{"compound": "MgZrIrAl", "space_group": "F-43m", "method": "DFT-PBEsol", "calculated bandgap energy [eV]": 0.98}
{"compound": "w-boron monoarsenide", "method": "HISS", "calculated bandgap energy [eV]": 2.06, "experiment": "BAs (cubic (zinc blende), F-43m): band gap 1.82 eV (single crystal, 300 K, UV-visible absorption)"}
{"compound": "AuAg", "space_group": "Pmmn", "method": "r2SCAN-L", "calculated bandgap energy [eV]": 0.00}
{"compound": "K2NaBi", "space_group": "P63/mmc", "system": "-2% biaxial strain in the (0001) plane", "method": "r2SCANh", "calculated bandgap energy [eV]": 0.70}
{"compound": "Z phase (CrTaN)", "system": "-1.5% biaxial strain parallel to (001)", "method": "DFT-HSE06", "calculated bandgap energy [eV]": 0.00}
{"compound": "TaLaBa2O6", "space_group": "#12", "method": "DFT-HSE06", "calculated bandgap energy [eV]": 5.10}
{"compound": "MAX-phase GaV2N", "method": "PBEsol+DMFT", "calculated bandgap energy [eV]": 0.00}
{"compound": "TiMn2CdO6", "space_group": "#146", "method": "DFT-HSE06", "calculated bandgap energy [eV]": 2.27}
{"compound": "Au2Pd3V", "space_group": "#65", "method": "DFT-HSE06", "remark": "not the ground state", "calculated bandgap energy [eV]": 0.00}
{"compound": "Ni2Pt3Ru", "space_group": "#156", "method": "r2SCAN+SOC", "calculated bandgap energy [eV]": 0.00}
{"compound": "tetragonal strontium hafnium oxide", "system": "+1.5% biaxial strain parallel to (100)", "method": "HISS", "calculated bandgap energy [eV]": 6.39, "experiment": "unstrained SrHfO3 (cubic perovskite, Pm-3m): band gap 6.1 eV"}
{"compound": "YBa2AsO6", "space_group": "#225", "method": "DFT (LDA)", "calculated bandgap energy [eV]": 3.40}